Computed values

| formula | space group | system | functional | remark | V/N [Å^3/atom] | observed |
|---|---|---|---|---|---|---|
| Cu3Au-type Ag$_{3}$Au | - | - | r2SCAN+D3(BJ) | - | 16.9 | - |
| Cs₂NaSbCl₆ double perovskite | No. 225 | - | r2SCAN meta-GGA | - | 31.1 | - |
| InP | - | uniaxial strain ε = +1.2% along [110] | DFT (PBEsol) | - | 25.5 | unstrained InP (F-43m): volume = 25.27 Å³/atom (diffraction) |
| rock-salt RbF | - | under 2 GPa | rSCAN | - | 21.0 | RbF (Fm-3m) at ambient pressure: volume = 22.43 Å³/atom (diffraction) |
| fcc Ca | #225 | - | DFT (PBE) | - | 42.1 | volume = 43.63 Å³/atom (299 K, diffraction) |
| β-AgI | #186 | under 1 GPa | DFT (PBEsol) | - | 32.6 | AgI (P63mc) at ambient pressure: volume = 34.03 Å³/atom (diffraction) |
| Pd | - | under 10 GPa | PET-MAD-S 1.6 (machine-learned potential) | - | 14.2 | Pd (Fm-3m) at ambient pressure: volume = 14.75 Å³/atom (diffraction) |
| A15 V$_{3}$Co | - | - | r2SCAN meta-GGA | - | 12.3 | - |
| rhombohedral BaTiO3 | R3m | at 5 GPa | DFT (PBEsol) | - | 12.3 | BaTiO3 (R3m) at ambient pressure: volume = 12.83 Å³/atom (diffraction) |
| D022 TiAl$_{3}$ | - | - | MACE-MPA-0 (machine-learned potential) | - | 15.6 | - |
| cubic Na | #229 | - | DFT-LDA | - | 32.9 | volume = 39.49 Å³/atom (293 K, diffraction) |
| rock-salt RbCl | #225 | under 2 GPa | PBE+D3(BJ) | - | 33.1 | RbCl (Fm-3m) at ambient pressure: volume = 35.60 Å³/atom (diffraction) |
| full-Heusler HfNi$_{2}$Sn | - | - | r2SCAN+rVV10 | - | 14.9 | volume = 15.19 Å³/atom (diffraction) |
| B3N2As | I-4m2 | - | PET-OMAD-S (machine-learned potential) | - | 8.1 | - |
| rock-salt NbC | Fm-3m | - | DFT (PBE) | - | 11.2 | volume = 11.16 Å³/atom (diffraction) |
| Nb | Im-3m | - | GFN1-xTB (tight binding) | - | 19.1 | volume = 18.07 Å³/atom (diffraction) |
| cubic Rb$_{4}$Cl$_{3}$F | #221 | - | DFT (PBE) | - | 34.9 | - |
| W | - | ε$_{biax}$ = -2% in the (001) plane | DFT (PBE) | - | 15.7 | unstrained W (Im-3m): volume = 15.85 Å³/atom (298 K, diffraction) |
| tetragonal HfRuTi$_{2}$N$_{4}$ | #99 | - | SevenNet-0 (machine-learned potential) | doubtful: it relaxed to a cell whose proportions differ from the given one's by over 8% | 10.6 | - |
| cubic VFeSb | - | - | PET-MAD-S 1.6 (machine-learned potential) | - | 15.8 | - |
| CaMg2N2 | P-3m1 | -0.8% biaxial strain in the (0001) plane | PET-OMat-S+D3(BJ) (machine-learned potential) | - | 12.8 | - |
| CsCl-type RuAl | - | - | DFT (PBE) | - | 13.6 | volume = 13.39 Å³/atom (diffraction) |
| D022 TaAl$_{3}$ | #139 | - | DFT (PBEsol) | - | 15.6 | volume = 15.75 Å³/atom (293 K, diffraction) |
| tetragonal K$_{2}$PdF$_{4}$ | #123 | - | r2SCAN meta-GGA | - | 18.1 | - |